Computed values

Formula	Symmetry	System	experiment	Method	Remark	Result
In2GaAs3	I-4m2	Se substituting for As (next to 2 Ga and 2 In), 1 in 15	-	DFT-PBE	doubtful: it includes the strain energy of another functional's geometry	substitutional energy -0.02 eV
In3AlGaN2As3	Cm	-	-	DFT-PBE	-	highest Γ-point phonon frequency of the simulation cell 633.2 cm-1; formation energy referenced to the Cm phases of In3Al2N2As3 and In3Ga2N2As3 -14.63 meV atom⁻¹
rutile MgF2	P42/mnm	-	volume = 10.73 Å³/atom (diffraction)	PET-MAD-S 1.6 (machine-learned potential)	-	mean atomic volume 10.8 Å^3/atom
CaMnSn	P4/nmm	-	a = 4.484, c = 7.499 Å (diffraction)	DFT-PBEsol	not the ground state	length of lattice vector a 4.444 Å; lattice parameter c 7.215 Å; crystal density 4.982 g/cm³; mean nearest-neighbour distance 2.883 Å; shortest interatomic contact 2.712 Å
YTaC2	R-3m	-	-	DFT (LDA)	-	length of lattice vector a 3.248 Å; lattice parameter c 16.53 Å
MgTiO3	C2/m	(001) surface, 12.7 Å film	-	DFT-r2SCAN	-	IP 6.84 eV
Sb2Te3	R-3m	2D form, 1L	-	DFT-r2SCAN	-	electron effective mass 0.11 mₑ
Mg3Pt2Al	Fd-3m	Fe substituting for Pt, 1 in 8	-	DFT-PBEsol	-	length of lattice vector a 11.76 Å; mean dopant–neighbour distance over the 12 closest atoms 2.761 Å; volume change per atom -0.556 %
ordered Hf0.75Zr0.25O2	Pmm2	-	-	DFT-PBE	-	length of lattice vector a 3.608 Å; length of lattice vector b 7.214 Å; lattice parameter c 5.251 Å
MoSTe	P63mc	W substituting for Mo, 1 in 8	-	PBE0@PBE	-	calculated largest Eg near the Fermi energy 1.439 eV; calculated occupied-unoccupied gap 1.439 eV
(101)-oriented ZnIn2 surface	I4/mcm	t_film = 4.4 Å	-	DFT-PBE	-	electron work function 3.98 eV
ordered In0.5Ga0.25Al0.25N	I-4	In_Ga^×, 32-atom simulation cell, with respect to the elemental phases	-	DFT-PBEsol	-	E_f 1.44 eV